{"compound": "Ni2CuAl3", "space_group": "P4/mmm", "method": "r²SCAN", "NN Ni–Al separation [Å]": 2.47, "NN Cu–Al separation [Å]": 2.55}
{"compound": "hexagonal Hf3Pt3Zn2", "space_group": "P63/mcm, hexagonal", "method": "r²SCAN", "N_5d(E_F) of Hf in states/(eV·Hf atom)": 0.90, "N_5d(E_F) of Pt in states/(eV·Pt atom)": 0.20, "N_3d(E_F) of Zn in states/(eV·Zn atom)": 0.010}
{"compound": "YbB2O4Cl", "space_group": "P-1", "method": "r²SCAN", "mean atoms-in-molecules (AIM) charge on Yb [e]": 2.22, "mean atoms-in-molecules (AIM) charge on B [e]": 2.43, "mean atoms-in-molecules (AIM) charge on O [e]": -1.60, "mean atoms-in-molecules (AIM) charge on Cl [e]": -0.70}
{"compound": "orthorhombic Bi2CuAlS5", "space_group": "Cmc21, orthorhombic", "method": "r²SCAN", "B_0 [GPa]": 28}
{"compound": "monoclinic K3BaCe2O6", "space_group": "C2/m, monoclinic", "method": "r²SCAN+U", "computed band gap E_g of the nonmetallic spin channel [eV]": 3.88}
{"compound": "rhombohedral Li4AgNp3Se8", "space_group": "R-3m, rhombohedral", "method": "r²SCAN", "computed band-gap energy [eV]": 0.00}
{"compound": "monoclinic Zn3V2O8 (zinc orthovanadate)", "space_group": "C2/c, monoclinic", "method": "r²SCAN", "computed band-gap energy [eV]": 3.33, "measured": "Zn3V2O8 (Cmce): band gap = 2.96 eV (powder, UV-vis absorption edge with integrating sphere)"}
{"compound": "K2Zr(NH2)6", "space_group": "R-3c", "method": "r²SCAN", "bandgap (r2SCAN, SOC not included) [eV]": 3.75}
{"compound": "trigonal AlGeO3", "space_group": "P-31m, trigonal", "method": "HSE06", "computed minimum direct energy gap [eV]": 5.04, "bandgap calculated with spin–orbit coupling (SOC) [eV]": 5.04}
{"compound": "monoclinic K4Fe4(PO4)5", "space_group": "Cc, monoclinic", "method": "r²SCAN+U", "maximum integrated spin magnetization within an atomic sphere [μB]": 3.95, "avg. spin splitting (VBM − 1 eV to VBM) [eV]": 0.002, "average spin splitting in the lowest 1 eV of unoccupied states [eV]": 0.003}
{"compound": "rhombohedral Fe3Al (triiron aluminide)", "space_group": "R-3m, rhombohedral", "method": "r²SCAN with spin–orbit coupling", "spin part of the magnetisation [T]": 1.82, "measured": "Fe3Al (Fm-3m): saturation magnetisation = 1.4 T"}
{"compound": "orthorhombic HfTiFe", "space_group": "Imma, orthorhombic", "method": "r²SCAN", "Drude plasma energy ħΩ_p [eV]": 2.80, "Fermi velocity v_F (rms) [×10⁵ m/s]": 3.32, "ρ_0λ product [×10⁻¹⁶ Ω m²]": 22.4, "ħω_p,min [eV]": 2.28, "highest plasma frequency ω_p in any direction [eV]": 3.29, "ρλ along the most favorable axis [×10⁻¹⁶ Ω m²]": 16.2}